Crystal & Symmetry & Case & Functional & Remark & Result & experiment \\
\hline
Ta$_2$Nb$_3$N$_5$ & P$\bar{6}$m2, hexagonal & biaxially strained by -1.2% in the (0001) plane & PBEsol & - & cell parameter a 2.896 Å; lattice constant c 14.38 Å; theoretical density 11.30 g/cm3; average nearest-neighbor distance ⟨d$_{NN}$⟩ 2.202 Å; min. Ta–1NN distance 2.201 Å; largest Ta–ligand distance in the first coordination shell 2.208 Å & - \\
Pb$_2$GeSe$_3$ & P$\bar{3}$m1, trigonal & applied [0001]–[1$\bar{1}$00] shear of +3.6% & PBEsol & - & calculated E$_{gap}$ 0.00 eV & - \\
hcp Sc & P63/mmc & at 3 GPa & PBEsol & - & average DOS within approximately ±0.2 eV of the Fermi level 1.817 states/eV per atom; mean magnitude of the group velocity on the Fermi surface 2.602 10⁵ m/s & - \\
GeSi2N4 & Cc & +2% biaxial strain in the (001) plane, other dimensions held & PBEsol+D3(BJ) & doubtful & hole effective mass (harmonic mean over directions) 1.281 mₑ & - \\
CuSn4 & Ccce & +3% biaxial strain in the (010) plane & PBEsol & - & cell parameter a 6.478 Å; lattice constant c 6.468 Å & - \\
TaVS$_2$ & R$\bar{3}$m, rhombohedral & - & SevenNet-l3i5 (machine-learned potential) & doubtful: it relaxed to a cell whose proportions differ from the given one's by over 8% & cell volume per atom 14.6 Å^3/atom & - \\
YPbAsI$_2$ & P$\bar{6}$m2, hexagonal & - & rVV10 & - & cell parameter a 4.645 Å; lattice constant c 11.95 Å; theoretical density 4.645 g/cm3; average nearest-neighbor distance ⟨d$_{NN}$⟩ 3.095 Å & - \\
HfSn$_3$O$_6$ & P4/mmm, tetragonal & pressurized to 6 GPa & PBEsol & - & cell volume per atom 13.2 Å^3/atom & - \\
tetragonal beta-Bi$_2$O$_3$ & - & - & PBE & - & calculated E$_{gap}$ 1.62 eV & band gap = 2.58 eV (β, tetragonal) \\
wurtzite BN & - & biaxially strained by +2% in the (10$\bar{1}$0) plane & LAK & without LO-TO splitting & highest-frequency Γ mode without LO–TO splitting 1121 cm⁻¹ & unstrained BN (hexagonal, AA' stacking, P63/mmc): highest zone-centre phonon = 1367 cm⁻¹ (infrared spectroscopy) \\
HfNbVSi$_6$ & P2, monoclinic & - & LDA & doubtful: it includes the strain energy of another functional's geometry & E$_f$ -0.55 eV/atom & - \\
TaMoS$_2$Se$_2$ & P$\bar{6}$m2, hexagonal & - & PBE+D3(BJ) & - & E$_f$ -0.85 eV/atom & - \\
InCuO & Aem2 & - & PBE & - & largest In–ligand distance in the first coordination shell 2.600 Å & - \\
W$_2$MoO$_9$ & Cmmm, orthorhombic & biaxially strained by +2.4% in the (001) plane & PBE & - & cell volume per atom 15.9 Å^3/atom & - \\
GeInSbTe$_4$ & - & 2D slab & r2SCAN & - & electron affinity 4.85 eV & - \\
GaAl$_3$O$_6$ & R3, rhombohedral & applied [11$\bar{2}$0]–[1$\bar{1}$00] shear of +3% & MACE-MPA-0 (machine-learned potential) & - & E$_{strain}$ 3.361 meV/atom; shearing stress 3.976 GPa & - \\